DFT results

In the lab, InP (F-43m) shows an electron mobility of 4600 cm²/(V s) (295 K).
Q: What does AMSET (r²SCAN's bands fitted to HSE06's, with spin-orbit coupling) give for cubic InP (No. 216) (temperature: 300, bands: hse06, carriers: electrons, doping: 19)?
A: The μn at 300 K from AMSET is 2613 cm² V⁻¹ s⁻¹, the AMSET-calculated n-type mobility at 300 K along the axis with the second-highest mobility is 2613 cm² V⁻¹ s⁻¹, the POP share of the total electron scattering rate at 300 K (pure crystal) is 96 %, the intrinsic electron–polar-phonon scattering rate at 300 K is 6.9 per ps, the AMSET-calculated mobility at 300 K for an electron concentration of 10¹⁹ cm⁻³ is 970 cm² V⁻¹ s⁻¹ and the electrical conductivity σ calculated with AMSET for 10¹⁹ cm⁻³ electron doping at 300 K is 1555 S/cm.